First-principles data

Formula & Space group & Case & Method & Work function [eV] & lab value \\
\hline
1T'-WTe2 & P21/m & sheet, 3 layers & optB88-vdW & 4.6 & WTe2 (Pmn21): work function 4.9 eV ((001) face, laser ARPES) \\
TaPd(100) slab & P4/nmm & 4.9 Å slab & WC & 3.9 & - \\
Nb2CSi & P63/mmc & (11-20) surface, 4.8 Å film & r2SCAN+D3(BJ)+SOC & 4.0 & - \\
Hg2NbF6 & P-31m & (10-10) surface, 8.7 Å film & HSE & 6.4 & - \\